Computed values

Ga2Au2Sr [#70] by HSE06 => density of states within about 0.2 eV of the Fermi level 0.405 states/eV per atom
Ti3Cu4 [I4/mmm] by r2SCAN => formation energy -0.14 eV per atom; vs experimental value: formation enthalpy = -68 kJ/mol (calorimetry)